Within r2SCAN+D3, K2FeGe3Se8 [P21, #4] (remark: D3 may have made this false) is found to have an a of 7.404 Å, a unit cell dimension b of 12.267 Å, a c-axis length of 17.565 Å and a beta of 97.14 deg.
hcp thulium was studied in DFT-PBEsol, where its a equals 3.499 Å and its c-axis length equals 5.421 Å. Experiment gives it a = 3.537, c = 5.562 Å.
beta-NbPt3 was studied in HSE06+D3, where its a equals 4.815 Å, its unit cell dimension b equals 5.476 Å, its c-axis length equals 9.183 Å and its beta equals 100.75 deg. Experimentally, NbPt3 (P21/m) has b = 5.537 Å (on the paper's own axes).
Within B3LYP, Ba2HgS5 [Pnma, #62] is found to have an a of 12.382 Å, a unit cell dimension b of 8.982 Å and a c-axis length of 8.631 Å. In the lab, Ba2HgS5 (Pnma) shows a = 12.19, b = 8.677, c = 8.371 Å (293 K, diffraction, on the paper's own axes).
Within revPBE+D3, C54 titanium disilicide [Fddd, #70] is found to have an a of 4.687 Å, a unit cell dimension b of 8.037 Å and a c-axis length of 8.409 Å. When it is measured, a = 4.8, b = 8.268, c = 8.552 Å (diffraction, on the paper's own axes).
Within optB86b-vdW, BaAl4Se7 [Pc, #7] is found to have an a of 7.666 Å, a unit cell dimension b of 6.535 Å, a c-axis length of 14.709 Å and a beta of 121.22 deg.
Within revPBE+D3, SrCu2O2 [I41/amd] is found to have an a of 5.401 Å and a c-axis length of 9.868 Å. In the lab, SrCu2O2 (I41/amd) shows a = 5.48, c = 9.82 Å.
Within optB88-vdW, alpha-cadmium arsenide [I41/acd, #142] is found to have an a of 12.816 Å and a c-axis length of 25.871 Å. When Cd3As2 (I41/acd) is measured, a = 12.67, c = 25.48 Å (α, body-centered tetragonal, single crystal, X-ray Weissenberg photographs).
orthorhombic germanium disulfide was studied in HSE06+D3, where its a equals 11.674 Å, its unit cell dimension b equals 22.305 Å and its c-axis length equals 6.781 Å. As measured, it has a = 11.66, b = 22.34, c = 6.86 Å (diffraction, on the paper's own axes).
Ta4AlC3 MAX phase was studied in BLYP, where its a equals 3.139 Å and its c-axis length equals 24.869 Å. Experimentally, Ta4AlC3 (P63/mmc) has a = 3.09, c = 23.7 Å (β).
Within DFT-r2SCAN, cubic STO [Pm-3m, #221] is found to have an a of 3.907 Å. In the lab, it shows a = 3.905 Å (perovskite, 298 K).
Within SCAN, skutterudite rhodium triantimonide is found to have an a of 9.255 Å. As measured, it has a = 9.229 Å (skutterudite, 298 K).